Computed values

1. trigonal LiNbO₃: vdW-DF-cx c33 232 GPa, c44 60.9 GPa, c66 70.6 GPa [experimental value: C33 245 GPa (trigonal, single crystal, 298 K), C44 60 GPa (trigonal, 298 K), C66 71.67 GPa (single crystal, constant electric field, Brillouin scattering)]
2. monoclinic NiWO₄: BLYP (remark: the highest polar mode's) Γ-point TO mode frequency 783 1/cm
3. hematite (Fe₂O₃): DFT (PBEsol) formation energy -1.31 eV per atom [experimental value: formation enthalpy -824.2 kJ/mol (α, 298 K)]
4. chalcopyrite ZnGeAs2 (I-42d): r²SCAN+rVV10 longitudinal acoustic velocity (v_L) 4.95 km/s, S-wave velocity V_S 2.87 km/s, Debye temperature T_D 334 K [experimental value: transverse speed of sound 2.73 km/s, Debye temperature 263 K (from elastic constants)]
5. perovskite NaMnF₃: HSE06+D3 incompressibility 68 GPa
6. B2 YAu (No. 221): DFT-LDA a-axis lattice constant 3.515 angstrom [experimental value: a = 3.559 Å (CsCl type, 298 K)]
7. tetragonal europium vanadium oxide EuVO₄ (No. 141): optB86b-vdW total magnetic moment per atom 1.00 Bohr magnetons per atom
8. rock salt NaBr (No. 225): LAK shear modulus (isotropic average) 15.4 GPa, Young's modulus (isotropic average) 38.0 GPa, Poisson's ratio (polycrystalline average) 0.236, c11 51.7 GPa, c12 10.1 GPa, c13 10.1 GPa [experimental value: shear modulus 11.57 GPa (rock salt, 295 K, Hill average of single-crystal constants, ultrasonic pulse), Young's modulus 30 GPa (polycrystal, 298 K), Poisson's ratio 0.26 (cubic, polycrystal, 293 K), C11 38.7 GPa (rock-salt, single crystal, 293 K), C12 10.13 GPa (NaCl type, single crystal, 298 K, adiabatic)]
9. orthorhombic cesium holmium zinc telluride CsHoZnTe₃ (No. 63): BLYP mean atomic volume 40.6 Å^3/atom [experimental value: volume 35.31 Å³/atom (153 K, diffraction)]
10. orthorhombic silver telluride AgTe (No. 62), geometry: r2SCAN: DD-RSH-CAM calculated E_g (direct) 0.81 eV [experimental value: band gap 0.73 eV (orthorhombic)]
11. rock salt KI: HSE06 hybrid DFT Γ-point TO mode frequency 90.6 1/cm [experimental value: zone-centre TO phonon 98 cm⁻¹ (infrared absorption)]
12. layered perovskite Sr₂Nb₂O₇ (No. 36): DFT-LDA static dielectric constant κ 47.0 [experimental value: static permittivity 48 (at 10 kHz)]
13. L12 HfRh₃: r²SCANh Debye temperature T_D 429 K [experimental value: Debye temperature 400 K (Cu3Au type, calorimetric, annealed 3 h at 1700 °C, low-temperature specific heat)]
14. C14 ScOs₂: revTPSS total magnetic moment per atom 0.00 Bohr magnetons per atom
15. tetragonal lead manganese oxide Pb₂MnO₄ (No. 114): revPBE site-resolved spin magnetic moment of Mn 2.41 μ_B
16. Ni2NbSn (Fm-3m): r²SCAN+rVV10 longitudinal acoustic velocity (v_L) 5.24 km/s, S-wave velocity V_S 2.27 km/s, Debye temperature T_D 305 K [experimental value: Debye temperature 206 K (calorimetric, low-temperature specific heat)]
17. hexagonal Bi₂Ge₃O₉ (No. 176): vdW-DF2 a-axis lattice constant 7.177 angstrom, unit cell dimension c 10.298 angstrom [experimental value: a = 7.006, c = 9.786 Å (diffraction)]
18. skutterudite CoAs3 (Im-3): rVV10 mean atomic volume 18.3 Å^3/atom [experimental value: volume 17.26 Å³/atom (diffraction)]
19. hcp Er: MS2 incompressibility 47 GPa [experimental value: bulk modulus 44.4 GPa (hexagonal)]
20. C15 HfV₂: r²SCAN+rVV10 site-resolved spin magnetic moment of V 1.16 μ_B
21. MgFe2O4 (Imma): revPBE (remark: in the model cell's axes, which needn't be the real crystal's) c11 242 GPa, c12 84.3 GPa, c13 106 GPa, c33 224 GPa, c44 86.0 GPa, c66 51.7 GPa
22. Ag: rev-vdW-DF2 mean atomic volume 17.3 Å^3/atom [experimental value: volume 17.05 Å³/atom (293 K, diffraction)]
23. MgCr2O4 (Fd-3m): HSE06+D3 formation energy -2.59 eV per atom [experimental value: formation enthalpy -1771.1 kJ/mol (spinel, 298 K)]
24. B1 AgCl, geometry: r2SCAN: r²SCAN with independent particles and HSE06's gap, at 589 nm optical refractive index 2.13, birefringence Δn 0.000 [experimental value: refractive index 2.0965 (at 500 nm, 297.05 K)]
25. smithsonite (ZnCO₃) (No. 167): HSEsol c33 169 GPa, c44 48.0 GPa, c66 78.4 GPa
26. perovskite KZnF₃: r²SCAN0 mean atomic volume 13.0 Å^3/atom [experimental value: volume 13.29 Å³/atom (diffraction)]
27. Ni3Sn4 (C2/m): r²SCAN+D3 incompressibility 118 GPa
28. rhombohedral SbI₃: DFT (PBEsol) formation energy -0.34 eV per atom [experimental value: formation enthalpy -100.4 kJ/mol (hexagonal, 298 K)]
29. tetragonal gadolinium rhodium silicide GdRh₂Si₂ (No. 139): optB86b-vdW mean atomic volume 16.4 Å^3/atom
30. gallium antimonide GaSb: HSEsol formation energy -0.23 eV per atom [experimental value: formation enthalpy -41.8 kJ/mol (298 K)]
31. hexagonal Y-Ga compound YGa₂ (No. 191): vdW-DF-cx mean atomic volume 20.4 Å^3/atom [experimental value: volume 21.05 Å³/atom (diffraction)]
32. orthorhombic SbSeI (No. 62): r²SCANh (remark: the highest polar mode's) Γ-point TO mode frequency 228 1/cm